Simulation summary

We ran HSE06 on HfTi5Si4 (P4/m) and found that its density of states within about 0.2 eV of the Fermi level is 0.512 states/eV per atom.
When Ru2Co3Rh (Pmm2) is calculated with PBEsol, the density of states within about 0.2 eV of the Fermi level is 1.438 states/eV per atom and the largest spin moment on one atom is 1.281 μB.
When Cs2Zn2SbP (P-6m2) (on the lattice of Cs2Zn2AsP) is calculated with TPSS, the density of states within about 0.2 eV of the Fermi level is 0.086 states/eV per atom.
When NbRh2Zn (I4/mmm) (+5.4% shear strain between [001] and [110]) is calculated with PBEsol, the density of states within about 0.2 eV of the Fermi level is 0.389 states/eV per atom, the mean Fermi velocity is 5.519 10⁵ m/s, the energy relative to the unstrained cell is 14.37 meV/atom and the shear stress is 5.913 GPa.
When CaIn2As (P4/mmm) is calculated with HLE17, the density of states within about 0.2 eV of the Fermi level is 0.350 states/eV per atom and the mean Fermi velocity is 8.021 10⁵ m/s.
When AgCu3Bi3 (I4mm) is calculated with BLYP, the density of states within about 0.2 eV of the Fermi level is 0.399 states/eV per atom.
When HfFe5 (F-43m) (+1% biaxial strain in the (001) plane) is calculated with HSE06, the density of states within about 0.2 eV of the Fermi level is 0.192 states/eV per atom, the spin polarisation near the Fermi level is 44.21 % and the largest spin moment on one atom is 3.144 μB.
When Pt4Ni5 (I4/mmm) is calculated with optB88-vdW, the density of states within about 0.2 eV of the Fermi level is 1.649 states/eV per atom, the spin polarisation near the Fermi level is -51.97 % and the largest spin moment on one atom is 0.710 μB.
When Ba2Mo2NO5 (P4/mmm) is calculated with PBEsol, the density of states within about 0.2 eV of the Fermi level is 0.247 states/eV per atom, the shear modulus (Hill average) is 113.5 GPa, the Young's modulus (Hill average) is 285.8 GPa, the elastic constant C11 is 369.6 GPa, the elastic constant C12 is 123.2 GPa and the elastic constant C13 is 107.0 GPa.
We ran HSE06 on Ca2TaO3 (Immm) (at 4 GPa) and found that its density of states within about 0.2 eV of the Fermi level is 0.251 states/eV per atom.
We ran LDA on AlRh (C2/m) (on the lattice of AlCu) and found that its density of states within about 0.2 eV of the Fermi level is 0.505 states/eV per atom.
When Mn2Fe3Al3 (Pmmm) is calculated with PBEsol (remark: doubtful: it relaxed to a cell whose proportions differ from the given one's by over 8%), the density of states within about 0.2 eV of the Fermi level is 0.831 states/eV per atom, the spin polarisation near the Fermi level is -42.87 % and the largest spin moment on one atom is 2.425 μB.
When Pb2Cd3SeTe4 (I4mm) (on the lattice of Pb2Zn3SeTe4) is calculated with SG4, the density of states within about 0.2 eV of the Fermi level is 0.201 states/eV per atom.
We ran PBEsol on Ce2O2S (P-3m1) (remark: doubtful) and found that its density of states within about 0.2 eV of the Fermi level is 2.468 states/eV per atom.
When Pu2Co (P-62m) is calculated with PBEsol, the density of states within about 0.2 eV of the Fermi level is 3.404 states/eV per atom, the spin polarisation near the Fermi level is 71.24 % and the largest spin moment on one atom is 4.755 μB.
We ran r²SCAN on BaCuZn2 (Cmcm) (+3% biaxial strain in the (100) plane) (remark: doubtful: the average over energy may be far from the value at the Fermi level itself, and can even change the other way) and found that its density of states within about 0.2 eV of the Fermi level is 0.420 states/eV per atom.
We ran r²SCAN+D3(BJ) on 1T-vanadium(IV) selenide (P-3m1) (at 0.5 GPa) and found that its density of states within about 0.2 eV of the Fermi level is 0.516 states/eV per atom, its mean Fermi velocity is 1.766 10⁵ m/s, its spin polarisation near the Fermi level is 83.21 % and its largest spin moment on one atom is 1.313 μB.
When ordered Ba0.5Sr0.5NiZnGe2 (C222) (at 4 GPa) is calculated with SCAN+rVV10, the density of states within about 0.2 eV of the Fermi level is 0.456 states/eV per atom.
We ran HSE06 on Hf3Pd2Al3 (P-62m) (-3% uniaxial strain along [1-100]) and found that its density of states within about 0.2 eV of the Fermi level is 0.416 states/eV per atom, its energy relative to the unstrained cell is 5.905 meV/atom and its uniaxial stress, positive in tension is -3.462 GPa.
We ran HSE12s on Ti4O5 (I4/m) (+2% biaxial strain in the (001) plane) and found that its density of states within about 0.2 eV of the Fermi level is 0.231 states/eV per atom, its energy relative to the unstrained cell is 11.52 meV/atom and its mean in-plane stress, positive in tension is 8.983 GPa.
We ran optB88-vdW on Ta2W3Nb2 (R-3m) and found that its density of states within about 0.2 eV of the Fermi level is 0.825 states/eV per atom.
We ran r²SCAN on Y2Ru2Ga3 (C2/m) and found that its density of states within about 0.2 eV of the Fermi level is 0.451 states/eV per atom.
When InYAl (P-62m) is calculated with r²SCAN, the density of states within about 0.2 eV of the Fermi level is 0.580 states/eV per atom.
When UPd2Ge2 (I4/mmm) is calculated with r²SCAN (remark: not the ground state), the density of states within about 0.2 eV of the Fermi level is 0.910 states/eV per atom, the spin polarisation near the Fermi level is 30.97 % and the largest spin moment on one atom is 2.531 μB. In the lab, it shows an ordered moment of 1.97 μB (powder, for U, 4.2 K, neutron diffraction).
We ran WC on Ni4HfSi3 (Cmm2) and found that its density of states within about 0.2 eV of the Fermi level is 0.385 states/eV per atom.
We ran r²SCAN+D3(BJ) on HfTa2S2Se4 (P3m1) (+3% biaxial strain in the (0001) plane) and found that its density of states within about 0.2 eV of the Fermi level is 0.611 states/eV per atom, its energy relative to the unstrained cell is 25.94 meV/atom and its mean in-plane stress, positive in tension is 5.875 GPa.
When columbium (Cccm) is calculated with PBEsol, the density of states within about 0.2 eV of the Fermi level is 1.097 states/eV per atom.
We ran AM05 on Y2Mo2C3 (C2/m) and found that its density of states within about 0.2 eV of the Fermi level is 0.312 states/eV per atom.
We ran MVS on CsKBi3 (Fmmm) and found that its density of states within about 0.2 eV of the Fermi level is 0.157 states/eV per atom.
We ran HSE12s on MnCdAl2 (I4/mmm) (on the lattice of MnGaAl2) and found that its density of states within about 0.2 eV of the Fermi level is 0.393 states/eV per atom, its spin polarisation near the Fermi level is -24.12 % and its largest spin moment on one atom is 4.365 μB.
We ran LDA (VWN) on CeCoSi (P4/nmm) and found that its density of states within about 0.2 eV of the Fermi level is 2.907 states/eV per atom and its largest spin moment on one atom is 0.000 μB.
When YAg2Pb2 (I4/mmm) is calculated with WC, the density of states within about 0.2 eV of the Fermi level is 0.373 states/eV per atom.